Compound, Space group, System, measured, Theory, Remark, Result
bcc Rb, -, -, "plasma energy = 3.65 eV (from optical plasma edge, core polarisation neglected)", PBEsol+D3(BJ), -, N(E) within ~0.4 eV of EF 0.881 states/eV per atom; orientationally averaged unscreened plasma frequency 3.908 eV; ρ × λ (directional average) 23.40 10⁻¹⁶ Ω m²
Pb2HfZrO6, Pmm2, -, -, DFT-r2SCAN, -, atomic volume 14.5 A^3/atom
Al7P6As, "Cm, No. 8", "neutral Al monovacancy (V_Al) (site 3 of 7), 42-atom host supercell", -, DFT-HSE06, doubtful, net magnetic moment of the simulation cell (spin only) 3 Bohr magnetons
SnZrGe2Si2N8, "Pm, No. 6", "neutral antisite Si on the Ge sublattice (Si_Ge) (site 2 of 2), vs. pure elements, 28 atoms/cell", -, AM05, doubtful: it includes the strain energy of another functional's geometry, defect formation energy -2.06 eV
Sn2Si3, C2/m, "Al substituting for Sn (next to 1 Si and 3 Sn), 1 in 12", -, PET-MAD-S 1.6 (machine-learned potential), -, substitution energy E_sub -0.23 eV
Ga2AlPAs2, "P3m1, No. 156", "(11-20)-oriented surface, 8.0-Å-thick slab", -, PBE+D3(BJ), -, E_vac − E_VBM 5.15 eV
Hf4CN2, "I-4m2, No. 119", "Sn atom occupying a Hf lattice site (Sn_Hf) (4-fold site), sublattice concentration 1/20", -, r2SCAN+D3(BJ)-ATM, -, N(E) within ~0.4 eV of EF 0.397 states/eV per atom
ReCoSi2, "P21, No. 4", "(001)-oriented surface, 14.0-Å-thick slab", -, DFT (LDA), -, N(E) within ~0.2 eV of EF 0.628 states/eV per atom
TeS2, "C2, No. 5", -, -, rSCAN, doubtful: it includes the strain energy of another functional's geometry, ΔH_mix from the P3121 end members S and Te 47.55 meV atom⁻¹
Bh-ordered CoPt, -, -, -, MACE-MPA-0 (machine-learned potential), -, B0 231 GPa
Ta3TiC4, "Pm-3m, No. 221", -, -, r2SCAN+SOC, -, N(E) within ~0.4 eV of EF 0.292 states/eV per atom
Ni2Pt4GeSi5, "Pm, No. 6", -, -, DFT-r2SCAN, -, calculated band gap 0.00 eV
Hf2ZrMoPb2, "Immm, No. 71", "(001)-oriented surface, 22.7-Å-thick slab", -, DFT-PBE, -, calculated band gap 0.00 eV
cubic CoSe2, -, "(001)-oriented surface, 8.8-Å-thick slab", -, DFT-PBE, -, magnetic moment per atom 0.14 μB per atom
D1a WNi4, -, "(110)-oriented surface, 4.0-Å-thick slab", -, vdW-DF, -, work function φ 4.04 eV
beta-MnO2, "P42/mnm, No. 136", -, ordered moment = 2.34 μB (for Mn), DFT-PBEsol, -, N(E) within ~0.4 eV of EF 0.277 states/eV per atom; maximum local spin moment 2.425 Bohr magnetons
FeB-type TiSi, -, "(100)-oriented surface, 12.9-Å-thick slab", -, DFT-PBE, -, N(E) within ~0.2 eV of EF 0.525 states/eV per atom
TaCo2Ag, "P4/mmm, No. 123", "vanadium atom occupying a Ta lattice site, 25% V-doped", -, SCAN, -, N(E) within ~0.4 eV of EF 0.569 states/eV per atom
LuInAsCl, -, "neutral antisite As on the In sublattice (As_In) in a sheet, vs. pure elements, 36 atoms/cell", -, DFT-PBE, doubtful: it includes the strain energy of another functional's geometry, defect formation energy 1.41 eV
SnBiSbTe4, "R3m, No. 160", "isolated sheet, 2 layers thick", -, optB88-vdW, doubtful, E_vac − E_VBM 4.81 eV
CdSnP2, "P3m1, No. 156", "(11-20)-oriented surface, 6.2-Å-thick slab", "CdSnP2 (chalcopyrite, I-42d): electron affinity = 4.41 eV", DFT-PBEsol, -, CBM depth below vacuum 5.15 eV
Mg2SnSiN4, "I-4, No. 82", -, -, DFT-PBE, -, single-crystal elastic constant C13 122.1 GPa; single-crystal elastic constant C33 182.9 GPa; single-crystal elastic constant C44 122.3 GPa; Hill-averaged Poisson ratio 0.272; aggregate compressional wave velocity VP 7.696 km/s; transverse elastic wave velocity in the polycrystal 4.306 km/s
SrAu2, "P6/mmm, No. 191", "(11-20)-oriented surface, 4.8-Å-thick slab", -, DFT-PBE, -, surface energy 0.70 J/m2
Mg6CdZnO8, "P4/mmm, No. 123", "neutral antisite Zn on the Mg sublattice (Zn_Mg) (site 2 of 3), vs. pure elements, 32 atoms/cell", -, PET-OMat-S (machine-learned potential), -, defect formation energy 2.76 eV